Calculated properties

Ni-Cu compound NiCu in I4₁/amd | PBE | avg. Fermi velocity vF: 2.013 10⁵ m/s | free-carrier plasma energy averaged over all directions: 3.708 eV | in-plane Drude plasma frequency: 3.886 eV | Drude ħω_p (c-axis component): 3.321 eV | bulk resistivity × MFP, directional mean: 12.57 10⁻¹⁶ Ω m² | resistivity–mean free path product in the basal plane: 12.51 10⁻¹⁶ Ω m²
AuBiO2 in P4mm | PBE | avg. Fermi velocity vF: 2.329 10⁵ m/s
L12 Ni3Ge in Pm-3m | PBE | avg. Fermi velocity vF: 1.567 10⁵ m/s
hcp La | r²SCAN+rVV10 (remark: doubtful) | avg. Fermi velocity vF: 3.140 10⁵ m/s
omega-Ti | PBEsol | avg. Fermi velocity vF: 2.334 10⁵ m/s
tin germanide (SnGe) in P6₃/mmc | PBEsol | avg. Fermi velocity vF: 9.530 10⁵ m/s
Ru-Rh compound RuRh in R3̄m, -2.25% biaxial strain in the (11-20) plane, other dimensions held | r²SCAN | avg. Fermi velocity vF: 6.610 10⁵ m/s | E_strain: 36.30 meV per atom | mean in-plane stress σ∥ (positive = tensile): -19.56 GPa
titanium nitride (TiN) in P6₃/mmc, on the lattice of ZrN | RPBE (remark: doubtful) | avg. Fermi velocity vF: 2.844 10⁵ m/s
hafnium zirconium nitride (HfZrN₂) in P6̄m2, +2.25% biaxial strain in the (10-10) plane, other dimensions held | PBEsol (remark: doubtful) | avg. Fermi velocity vF: 4.664 10⁵ m/s
tungsten silicide (WSi₂) in Fm3̄m | PW91 (remark: doubtful) | avg. Fermi velocity vF: 4.643 10⁵ m/s
Ag-Pd-Al compound Ag₂PdAl in P3m1, at 2.5 GPa | rev-vdW-DF2 (remark: doubtful) | avg. Fermi velocity vF: 7.542 10⁵ m/s
B2 MgPd, +1% uniaxial strain along [001] | LAK (remark: doubtful) | avg. Fermi velocity vF: 6.417 10⁵ m/s
Pt-Au compound PtAu in P6̄m2, +2.25% biaxial strain in the (0001) plane | revPBE | avg. Fermi velocity vF: 6.246 10⁵ m/s | mean in-plane stress σ∥ (positive = tensile): 5.695 GPa
zirconium molybdenum nitride (ZrMoN₂) in P3̄m1 | PBEsol (remark: doubtful) | avg. Fermi velocity vF: 3.338 10⁵ m/s
NbAs2 in I4/mmm | LDA (VWN)+SOC (remark: doubtful) | avg. Fermi velocity vF: 7.998 10⁵ m/s
Ag-Bi compound Ag₃Bi in Pm3̄m | LAK (remark: doubtful) | avg. Fermi velocity vF: 10.14 10⁵ m/s
Au-Ag compound AuAg₃ in Cmmm, +3% uniaxial strain along [001], other dimensions held | rSCAN (remark: doubtful) | avg. Fermi velocity vF: 11.67 10⁵ m/s
gadolinium scandium telluride (GdScTe₂) in R3̄m, +1.6% uniaxial strain along [1-100] | PBEsol | avg. Fermi velocity vF: 2.969 10⁵ m/s | largest local spin magnetic moment μ_spin: 6.672 Bohr magnetons | E_strain: 0.734 meV per atom | uniaxial stress (+ tensile, − compressive): 0.656 GPa
Ru-Al compound RuAl in Pm3̄m, on the lattice of NiAl | LDA (remark: doubtful) | avg. Fermi velocity vF: 6.745 10⁵ m/s
Se in Pbam | WC (remark: doubtful) | avg. Fermi velocity vF: 11.63 10⁵ m/s
HfMoN2 in P-3m1 | PBEsol+SOC | avg. Fermi velocity vF: 3.769 10⁵ m/s
MnTe in P63/mmc | PBEsol | avg. Fermi velocity vF: 3.193 10⁵ m/s | largest local spin magnetic moment μ_spin: 3.577 Bohr magnetons; vs experimental value: ordered moment 4.62 μB (for Mn, at 2 K, by neutron diffraction, on a single crystal)
L12 Au₃Cu, -1% uniaxial strain along [001] | WC | avg. Fermi velocity vF: 8.263 10⁵ m/s
Au-Ga compound AuGa in Cmmm | LDA (remark: doubtful) | avg. Fermi velocity vF: 10.66 10⁵ m/s
MgCdTe2 in R-3m | PBEsol | avg. Fermi velocity vF: 4.143 10⁵ m/s
Ti-Co-Ir-Al compound TiCoIrAl in Pmmm, +2% biaxial strain in the (010) plane | PBE | avg. Fermi velocity vF: 3.878 10⁵ m/s | mean in-plane stress σ∥ (positive = tensile): 5.951 GPa
L12 LaPb₃, -1% biaxial strain in the (001) plane | LDA (remark: doubtful) | avg. Fermi velocity vF: 5.286 10⁵ m/s
Au-In compound Au₂In in I4/mmm | r²SCAN (remark: doubtful) | avg. Fermi velocity vF: 12.01 10⁵ m/s
hcp Pt in P63/mmc | MS2 | avg. Fermi velocity vF: 4.187 10⁵ m/s
niobium phosphide (NbP) in P6₃/mmc, started as NiAs type | PW91 (remark: doubtful) | avg. Fermi velocity vF: 2.916 10⁵ m/s
D03-ordered Fe₃Al, at 10 GPa | WC | avg. Fermi velocity vF: 2.106 10⁵ m/s | largest local spin magnetic moment μ_spin: 2.206 Bohr magnetons; vs experimental value: Fe3Al (D03, Fm-3m) at ambient pressure: ordered moment 1.46 μB (for Fe, Fe1 site)
Cu-Mo compound CuMo₃ in R3̄m | PBE (remark: doubtful) | avg. Fermi velocity vF: 4.185 10⁵ m/s